First-principles data

compound  space group  system  functional  remark  average volume per atom [Å3/atom]  lab value
orthorhombic V$_3$Co$_2$Pt$_2$  Cmmm  -  DFT-r2SCAN  -  13  -
rhombohedral Ca$_2$BiZrO$_6$  R3  -  DFT-r2SCAN  -  14  -
triclinic Mn(CO$_3$)(O$_2$)  P1  -  r2SCAN+U+rVV10  -  12  -
monoclinic Ba$_2$NbO$_4$  P2$_1$/c  -  DFT-r2SCAN  -  19  -
Ba2MgAu  R3m  -  r2SCAN+rVV10  -  41  -
monoclinic K$_6$Br$_5$  C2/m  -  r2SCAN+rVV10  -  38  -
BaLa5  P4/mmm  -  DFT-r2SCAN  -  42  -
CdSb-type zinc monoantimonide  -  -  revTPSS  -  24  volume 24.41 Å³/atom (diffraction)
rhombohedral ScTa$_6$Cl$_{18}$  R$\bar{3}$  -  DFT-r2SCAN  -  25  -
Li3AgNp2Se6  C2/m  -  DFT-r2SCAN  -  23  -
orthorhombic Ca$_4$BiSe$_2$  Cmcm  -  r2SCAN+rVV10  -  30  -
orthorhombic Sr$_5$TaN$_4$F$_2$  Amm2  -  DFT-r2SCAN  -  19  -
RbK6O2  P-1  -  r2SCAN+rVV10  -  53  -
(C4N4S4Cl2)(PF6)  C2/c  -  r2SCAN+rVV10  -  16  volume 17.21 Å³/atom (293 K, diffraction)
Ba6P3Cl2  C2/m  -  r2SCAN+rVV10  -  38  -
tetragonal MoOF$_2$  I4/m  -  r2SCAN+U  -  15  -
Ge$_{0.938}$Rh$_{0.062}$Se  Pnma  randomly mixed alloy  r2SCAN+rVV10  The cell didn't keep the structure that is given, since its layers have bonded to each other (one Rh-Se contact between them has closed from 3.36 to 2.47 Å), so its values are those of a distorted form  23  -
triclinic Ba$_4$In$_2$O  P$\bar{1}$  -  DFT-r2SCAN  -  40  -
monoclinic Tl$_3$CrTi$_2$S$_6$  C2/m  -  DFT-r2SCAN  -  21  -
rhombohedral BiMgF$_6$  R$\bar{3}$  -  DFT-r2SCAN  -  14  -
tetragonal Sr$_5$Sn$_2$Sb  I4/mcm  -  DFT-r2SCAN  -  37  -
monoclinic BaCaAl$_2$  C2/m  -  DFT-r2SCAN  -  37  -
tetragonal Cs$_9$GaO$_4$  I4/mcm  -  r2SCAN+rVV10  -  53  -
orthorhombic Cr$_3$Ni$_4$Rh$_4$  Immm  -  DFT-r2SCAN  -  12  -